Simulation summary

1. K3NdAs2S8 [No. 15]: r²SCAN+rVV10 volume 27 Å³/atom; vs experiment: volume 27.57 Å³/atom (180 K, diffraction)